First-principles data

Formula; Space group; System; Theory; Remark; Result; experiment
Ti-Ru compound TiRu; P4/nmm, No. 129; -; GGA-PBEsol; -; volume 14.5 A^3/atom; TiRu (Pm-3m): volume = 14.42 Å³/atom (diffraction)
copper zinc tin sulfide Cu2ZnSnS4; I-42m, No. 121; +0.8% uniaxial deformation along [001]; GGA-PBEsol; -; theoretical bandgap 0.00 eV; -
copper thallium oxide CuTlO2; P63/mmc, No. 194; -; GGA-PBE; doubtful; density of electronic states g(E) within roughly 0.2 eV on either side of the Fermi level 0.331 states/eV per atom; -
SbB2N3; P-3m1; -; rev-vdW-DF2; -; "density 4.189 g/cm3; mean NN distance 1.724 angstrom; unit cell dimension a 2.737 angstrom; unit-cell parameter c 22.65 angstrom; mean distance between the antimony site and the 3 closest atoms 2.012 angstrom"; -
In; Fm-3m, No. 225; -; RPBE; doubtful; average electron speed at the Fermi level 13.39 10⁵ m/s; -
ordered Mg0.25Zn0.75O; P3m1, No. 156; (0001)-plane biaxial strain: -3%; GGA-PBE; -; "unit cell dimension a 3.194 angstrom; unit-cell parameter c 21.62 angstrom; density 4.947 g/cm3; mean NN distance 1.976 angstrom; d_min(O–first shell) 1.956 angstrom; distance from oxygen to the furthest atom in its first coordination sphere 1.993 angstrom"; -
lanthanum titanium oxide La3TiO6; P3m1, No. 156; -; SevenNet-l3i5 (machine-learned potential); without LO-TO splitting; top zone-centre optical mode 547 cm⁻¹; -
ordered InAl0.5Ga0.5O3; R3, No. 146; (0001)-plane biaxial strain: -3%, cell clamped out of plane; PBE+D3; doubtful; orientationally averaged effective hole mass (harmonic average) 1.469 m_0; -